Computed values

## C<sub>6</sub>H<sub>5</sub>IN<sub>2</sub> (space group P-1)
PET-MAD-S 1.6+D3(BJ) (machine-learned potential) results
remark: without LO-TO splitting
highest-frequency Γ mode without LO–TO splitting: 3210 cm^-1

## V2CoSn (space group Immm)
PET-OMat-S (machine-learned potential) results
remark: without LO-TO splitting
highest-frequency Γ mode without LO–TO splitting: 278 cm^-1

## Ga<sub>4</sub>AlAs<sub>5</sub> (space group I-4)
r2SCAN meta-GGA results
remark: without LO-TO splitting
highest-frequency Γ mode without LO–TO splitting: 352 cm^-1

## SrPdP (space group P63/mmc)
MACE-MPA-0 (machine-learned potential) results
remark: without LO-TO splitting
highest-frequency Γ mode without LO–TO splitting: 220 cm^-1

## HgCdSTe (space group R3m)
SG4 results
remark: without LO-TO splitting
highest-frequency Γ mode without LO–TO splitting: 257 cm^-1

## GeC (space group P6<sub>3</sub>/mmc), -3.6% axial strain along [0001] at fixed cross-section
DFT-LDA results
remark: without LO-TO splitting
highest-frequency Γ mode without LO–TO splitting: 895 cm^-1

## Co<sub>3</sub>Ni<sub>5</sub> (space group P4/mmm)
PET-OMat-S (machine-learned potential) results
remark: without LO-TO splitting
highest-frequency Γ mode without LO–TO splitting: 279 cm^-1

## V<sub>5</sub>AlC<sub>2</sub> (space group Immm)
PET-OMat-S (machine-learned potential) results
remark: without LO-TO splitting
highest-frequency Γ mode without LO–TO splitting: 624 cm^-1

## SiSn (space group F-43m), +1.5% biaxial strain in the (111) plane, other dimensions held
GFN1-xTB (tight binding) results
remark: without LO-TO splitting
highest-frequency Γ mode without LO–TO splitting: 348 cm^-1

## OsFeNi<sub>4</sub> (space group Pmmm)
MACE-MPA-0 (machine-learned potential) results
remark: without LO-TO splitting
highest-frequency Γ mode without LO–TO splitting: 234 cm^-1

## Au5Bi (space group P2/m)
r2SCAN meta-GGA results
remark: without LO-TO splitting
highest-frequency Γ mode without LO–TO splitting: 118 cm^-1

## Co<sub>6</sub>SiSb (space group P4/mmm)
MACE-MPA-0 (machine-learned potential) results
remark: without LO-TO splitting
highest-frequency Γ mode without LO–TO splitting: 269 cm^-1

## BAl<sub>2</sub>N<sub>2</sub>As (space group P3m1)
DFT (PBEsol) results
remark: without LO-TO splitting
highest-frequency Γ mode without LO–TO splitting: 929 cm^-1

## CaFePdGe<sub>2</sub> (space group I-4m2)
DFT (PBEsol) results
remark: not the ground state; without LO-TO splitting
highest-frequency Γ mode without LO–TO splitting: 259 cm^-1

## Mn4FeCoAl6 (space group Amm2)
PET-OMat-S (machine-learned potential) results
remark: without LO-TO splitting
highest-frequency Γ mode without LO–TO splitting: 383 cm^-1

## Co<sub>5</sub>Pd<sub>2</sub>Ni (space group R3m)
EAM (force field) results
remark: without LO-TO splitting
highest-frequency Γ mode without LO–TO splitting: 294 cm^-1

## RbTlLi<sub>2</sub>Cd<sub>2</sub>Te<sub>4</sub> (space group C222)
r2SCAN meta-GGA results
remark: without LO-TO splitting
highest-frequency Γ mode without LO–TO splitting: 302 cm^-1

## C<sub>10</sub>H<sub>24</sub>Cu<sub>2</sub>N<sub>4</sub>O<sub>8</sub> (space group P-1), under an applied pressure of 1 GPa
r2SCAN+D3(BJ) results
remark: not the ground state; without LO-TO splitting
highest-frequency Γ mode without LO–TO splitting: 3189 cm^-1

## Ge2CdS2Te (space group P-3m1)
MACE-MPA-0 (machine-learned potential) results
remark: without LO-TO splitting
highest-frequency Γ mode without LO–TO splitting: 227 cm^-1

## CaRhC (space group P4<sub>2</sub>/mmc)
SevenNet-l3i5 (machine-learned potential) results
remark: doubtful: it relaxed to a cell whose proportions differ from the given one's by over 8%; without LO-TO splitting
highest-frequency Γ mode without LO–TO splitting: 672 cm^-1

## AgAsSe (space group P2<sub>1</sub>/m)
SevenNet-0 (machine-learned potential) results
remark: doubtful: it relaxed to a cell whose proportions differ from the given one's by over 8%; without LO-TO splitting
highest-frequency Γ mode without LO–TO splitting: 235 cm^-1

## Al<sub>3</sub>S<sub>4</sub> (space group C2/m)
PET-OMat-S (machine-learned potential) results
remark: without LO-TO splitting
highest-frequency Γ mode without LO–TO splitting: 421 cm^-1

## Cs<sub>2</sub>UO<sub>2</sub>Cl<sub>4</sub> (space group C2/m), biaxially strained by +2.25% in the (001) plane
r2SCAN+D4 results
remark: without LO-TO splitting
highest-frequency Γ mode without LO–TO splitting: 912 cm^-1
experiment: unstrained Cs2UO2Cl4 (C2/m): highest zone-centre phonon 922 cm⁻¹ (infrared spectroscopy)

## Ag<sub>2</sub>ZnSnSeTe<sub>3</sub> (space group Cm)
MACE-MPA-0 (machine-learned potential) results
remark: without LO-TO splitting
highest-frequency Γ mode without LO–TO splitting: 177 cm^-1